Calculated properties

We ran r²SCAN+rVV10 on a Cu dopant on a Ge site (site 2 of 2) in Ge<sub>2</sub>S<sub>3</sub>Sb<sub>4</sub>Te<sub>5</sub> (Cm) (1 in every 6 substituted) and found that its lattice constant a is 7.101 Å, its b lattice parameter is 4.108 Å, its unit cell dimension c is 26.71 Å, its mean distance between the dopant and its 6 nearest neighbours is 3.109 Å and its relative variation of the volume per atom is -1.022 %. When a Nb dopant on a Mo site in D019 Co<sub>3</sub>Mo (1 in every 6 substituted) is calculated with r2SCAN, the lattice constant a is 5.063 Å, the unit cell dimension c is 4.106 Å, the mean distance between the dopant and its 12 nearest neighbours is 2.559 Å and the relative variation of the volume per atom is 0.465 %. We ran r2SCAN on a Cr dopant on a Ni site in Na<sub>2</sub>NiO<sub>2</sub> (Cmc2<sub>1</sub>) (1 in every 6 substituted) and found that its lattice constant a is 2.830 Å, its b lattice parameter is 10.13 Å, its unit cell dimension c is 8.272 Å, its mean distance between the dopant and its 4 nearest neighbours is 1.972 Å and its relative variation of the volume per atom is 1.955 %. We ran rVV10 on 1T-VSe2 (P-3m1) and found that its lattice constant a is 3.416 Å and its unit cell dimension c is 6.177 Å. Experimentally, VSe2 (P-3m1) has a = 3.361, c = 6.101 Å (X-ray diffraction). When a Zn dopant on a Li site in Li<sub>3</sub>O<sub>12</sub>SrTa<sub>4</sub> (Im-3) (1 in every 6 substituted) is calculated with r2SCAN, the lattice constant a is 7.657 Å, the mean distance between the dopant and its 4 nearest neighbours is 2.059 Å and the relative variation of the volume per atom is 0.285 %. When AgCuInGaSe2Te2 (C2) is calculated with HSE06, the lattice constant a is 8.556 Å, the b lattice parameter is 12.07 Å, the unit cell dimension c is 6.047 Å, the crystal density is 5.716 g/cm³, the average distance from each atom to its closest neighbor is 2.553 Å and the mean nearest-neighbour (NN) distance of indium for a coordination number of 4 is 2.704 Å. When Cs2TlCl5 (I4mm) is calculated with r2SCAN, the lattice constant a is 7.781 Å and the unit cell dimension c is 9.827 Å. When a Ti dopant on a Zr site in FeMnSi<sub>2</sub>Zr (I-4m2) (1 in every 5 substituted) is calculated with r2SCAN, the lattice constant a is 3.672 Å, the unit cell dimension c is 10.55 Å, the mean distance between the dopant and its 16 nearest neighbours is 3.016 Å and the relative variation of the volume per atom is -1.278 %. When Cr<sub>5</sub>Se<sub>8</sub>Tl (P-1) is calculated with r2SCAN, the lattice constant a is 3.667 Å, the b lattice parameter is 9.087 Å and the unit cell dimension c is 9.648 Å. We ran r2SCAN on Fr2N2Br (C2/m) and found that its lattice constant a is 8.466 Å, its b lattice parameter is 5.038 Å, its unit cell dimension c is 9.428 Å, its crystal density is 4.970 g/cm³, its average distance from each atom to its closest neighbor is 2.480 Å and its ∠(a, c) of the conventional cell is 113.0 deg. We ran r²SCAN+D3(BJ) on NbS<sub>4</sub>W (Cm) and found that its lattice constant a is 12.22 Å, its b lattice parameter is 3.255 Å, its unit cell dimension c is 5.650 Å, its crystal density is 6.061 g/cm³, its average distance from each atom to its closest neighbor is 2.416 Å and its ∠(a, c) of the conventional cell is 98.97 deg. We ran r2SCAN on LaPd (P2<sub>1</sub>/m) and found that its lattice constant a is 3.978 Å, its b lattice parameter is 4.643 Å, its unit cell dimension c is 5.897 Å, its crystal density is 7.948 g/cm³, its average distance from each atom to its closest neighbor is 3.058 Å and its mean nearest-neighbour (NN) distance of palladium for a coordination number of 9 is 3.099 Å. When P substituting for O (next to 1 O) in LuO2 (C2/m) (1 in 16) is calculated with HSE06, the lattice constant a is 6.851 Å, the b lattice parameter is 3.598 Å, the unit cell dimension c is 6.262 Å, the mean nearest-neighbor distance d<sub>NN</sub> of the dopant site is 1.602 Å and the relative variation of the volume per atom is 4.840 %. We ran PBEsol on a Nb dopant on a Zr site in F<sub>6</sub>TiZr (R-3m) (1 in every 4 substituted) and found that its lattice constant a is 5.724 Å, its unit cell dimension c is 14.01 Å, its mean distance between the dopant and its 6 nearest neighbours is 2.038 Å and its relative variation of the volume per atom is -1.019 %. We ran PBEsol on a S dopant on a Se site in Co<sub>2</sub>RbSe<sub>2</sub> (I4/mmm) (1 in every 10 substituted) and found that its lattice constant a is 3.806 Å, its unit cell dimension c is 13.54 Å, its mean distance between the dopant and its 4 nearest neighbours is 2.159 Å and its relative variation of the volume per atom is -1.020 %. We ran HSE06 on fluorite-type F<sub>2</sub>Ra and found that its lattice constant a is 6.400 Å, its crystal density is 6.689 g/cm³, its average distance from each atom to its closest neighbor is 2.771 Å and its shortest interatomic distance is 2.771 Å. When it is measured, a = 6.37 Å (fluorite type) and the density is 6.7 g/cm³ (cubic, 298 K).